- demicheleite-(Br) (BiSBr) (Pnma): rev-vdW-DF2 volume 27 Å³/atom; vs lab value: volume = 26.00 Å³/atom (diffraction)
- Sc2HfNiCu2Al3 (Amm2), +1.2% biaxial strain in the (001) plane: PET-OMat-S (machine-learned potential) energy relative to the unstrained cell 2.560 meV/atom, mean in-plane stress, positive in tension 2.010 GPa
- Ta7Co6 mu phase: DFT (PBEsol) volume 14 Å³/atom
- monoclinic TaPt3Se8 (C2/m, No. 12), +1.6% [001] uniaxial strain: HSE06+D3(BJ) calculated band gap 0.0 eV
- trigonal InSb4Se7 (P-3m1, No. 164), in the unit cell of InSb4Te7: r²SCAN+rVV10 density of states within about 0.4 eV of the Fermi level 0.266 states/eV per atom
- tetragonal Cd2Mg3Te5 (I-4m2, No. 119): DFT (PBEsol) hole mass (harmonic mean over directions) 0.306 m_e
- NbSnSe4, 2D slab, in-plane strain: +1%, biaxial: DFT-LDA density of states within about 0.2 eV of the Fermi level 0.513 states/eV per atom
- tetragonal HfO2 (P42/nmc, No. 137), [110] axis strained by +1.6%, remaining dimensions unchanged: GLLB-SC mean electron effective mass 1.01 m_e